Simulation summary

With rVV10, we obtain for InSbSSe2 (P3m1) ([11-20], [1-100] shear strain component = +3%) a lowest q = 0 optical phonon frequency ν_opt (minus sign if imaginary) of 31.38 cm^-1.
With r²SCAN, we obtain for HfRu2Al (R-3m) a volume per atom of 15.1 Å³/atom.
Calculations on MnAlSi (P4/nmm) with PBEsol yield an electronic density of states near the Fermi level (within about 0.4 eV) of 0.545 states/eV per atom, a spin polarization P close to the Fermi level of -43.89 %, a highest zone-center phonon frequency of the computed cell of 408.8 cm^-1 and a maximum spin magnetic moment on a single atom of 1.564 μB.
With PBEsol, we obtain for LaLi5F8 (I-4m2) (remark: without LO-TO splitting) a highest optical phonon frequency at Γ of 536 cm^-1.
Calculations on Pb3As4 (P-43m) with r²SCAN yield a volume per atom of 30.4 Å³/atom.
Calculations on CdHgVO4 (Cm) with LDA yield a computed electronic band gap of 0.00 eV.
Calculations on Ta4ZrVN6 (P-6) (on the lattice of Ta4NbVN6) with r²SCAN yield an electronic density of states near the Fermi level (within about 0.4 eV) of 0.158 states/eV per atom.
With SOGGA, we obtain for Mg3ScAg4 (P4/mmm) an electronic density of states near the Fermi level (within about 0.2 eV) of 0.463 states/eV per atom.
Calculations on Zr2SSeTe2 (P3m1) (uniaxial [11-20] strain of +1%) with r2SCAN+D3(BJ) yield a volume per atom of 27.7 Å³/atom.
With rVV10, we obtain for SP2O6F2 (P-3) (remark: without LO-TO splitting) a highest optical phonon frequency at Γ of 983 cm^-1.
With LDA, we obtain for Na2TlPSe4 (I-42m) (remark: doubtful) a hole effective mass (harmonic mean over directions) of 0.937 m_0.
Calculations on Mg2CdZnO4 (I-42m) with PBEsol yield a volume per atom of 12.8 Å³/atom.
Calculations on Ga3Al2N4P (Cm) (biaxial ε∥ = +2%, (010) plane) with PET-OMat-S (machine-learned potential) yield an E_strain of 9.478 meV atom⁻¹ and an average in-plane normal stress (+ tensile, − compressive) of 5.782 GPa.
With r2SCAN+D3(BJ), we obtain for HfSn3S3Se5 (P3m1) (uniaxial [11-20] strain of +0.5%) a lowest q = 0 optical phonon frequency ν_opt (minus sign if imaginary) of 14.43 cm^-1.
With r2SCAN+SOC, we obtain for BaAg2SiS2Te2 (C2) a volume per atom of 27.7 Å³/atom.
With LDA+SOC, we obtain for ordered AlAs0.5Sb0.5 (P3m1) (biaxial ε∥ = +1%, (0001) plane) a volume per atom of 25.9 Å³/atom.
With LDA, we obtain for Al6C3TeS2 (C2) (remark: doubtful: it includes the strain energy of another functional's geometry) a formation energy referenced to the P-4m2 phases of Al2CS and Al2CTe of 29.95 meV atom⁻¹.
With r²SCAN, we obtain for CrB-type YGe (Cmcm) (+1.6% biaxial strain in (001), no Poisson relaxation) an electronic density of states near the Fermi level (within about 0.2 eV) of 0.455 states/eV per atom, a mean magnitude of the group velocity on the Fermi surface of 4.988 10⁵ m/s, an E_strain of 7.390 meV atom⁻¹ and an average in-plane normal stress (+ tensile, − compressive) of 3.116 GPa.
Calculations on NbMoS3Se (P3m1) with rVV10 yield an electronic density of states near the Fermi level (within about 0.2 eV) of 0.526 states/eV per atom, a Voigt–Reuss–Hill shear modulus of 27.08 GPa, an isotropic Young's modulus in the Voigt–Reuss–Hill (VRH) scheme of 69.58 GPa, an elastic constant C11 of 172.8 GPa, an elastic constant C12 of 54.31 GPa and an elastic constant C13 of 12.80 GPa.
With SOGGA, we obtain for WTaPd4 (P4/mmm) an electronic density of states near the Fermi level (within about 0.2 eV) of 0.724 states/eV per atom.
Calculations on CsLaTe2 (R3m) with SCAN yield a hole effective mass (harmonic mean over directions) of 0.635 m_0.
Calculations on CaMg2Au2 (I4/mmm) with PBEsol yield a lowest q = 0 optical phonon frequency ν_opt (minus sign if imaginary) of 68.18 cm^-1.
With PET-OMAD-S (machine-learned potential), we obtain for ordered Sc0.75Ga0.25N (Cmmm) (biaxial ε∥ = -0.5%, (010) plane) an E_strain of 0.685 meV atom⁻¹ and an average in-plane normal stress (+ tensile, − compressive) of -2.005 GPa.
With MACE-MPA-0 (machine-learned potential), we obtain for dimanganese boride (I4/mcm) (biaxial ε∥ = +1%, (100) plane) (remark: without LO-TO splitting) a highest optical phonon frequency at Γ of 446 cm^-1.
With r2SCAN+rVV10, we obtain for YCuMnGe2 (I-4m2) (-0.75% uniaxial strain along [110]) an electronic density of states near the Fermi level (within about 0.2 eV) of 0.394 states/eV per atom, a spin polarization P close to the Fermi level of -36.83 %, a maximum spin magnetic moment on a single atom of 3.615 μB, an E_strain of 0.430 meV atom⁻¹ and a tension-positive uniaxial stress of -1.057 GPa.
With MACE-MPA-0 (machine-learned potential), we obtain for BaCo2B2 (I4/mmm) (remark: without LO-TO splitting) a highest optical phonon frequency at Γ of 555 cm^-1.
With r²SCAN, we obtain for La2Ru3Pt (R-3m) an electronic density of states near the Fermi level (within about 0.2 eV) of 0.608 states/eV per atom.
Calculations on Cd5Hg3Se4Te4 (R3m) with r²SCAN yield a heat of formation of -0.48 eV/atom.
With PET-OMAD-S (machine-learned potential), we obtain for NaZr2BiTe2 (R-3m) (at 4.5 GPa) (remark: doubtful: it relaxed to a cell whose proportions differ from the given one's by over 8%) a volume per atom of 24.8 Å³/atom.
Calculations on Ca2ScTaO6 (Fm-3m) with PBEsol yield a direction-averaged optical dielectric constant of 4.768, a directionally averaged long-wavelength refractive index of 2.184 and an extraordinary minus ordinary refractive index of 0.000.
With PBEsol, we obtain for zinc-blende GaAs (F-43m) (+3.6% uniaxial strain along [111], other dimensions held) (remark: without LO-TO splitting) a highest optical phonon frequency at Γ of 255 cm^-1. When unstrained GaAs (F-43m) is measured, the highest zone-centre phonon is 269.1 cm⁻¹ (polycrystal, 295 K, micro-Raman).
With HSE06, we obtain for MgZn2S3 (I-4m2) (at 1 GPa) a computed minimum direct band gap of 3.741 eV.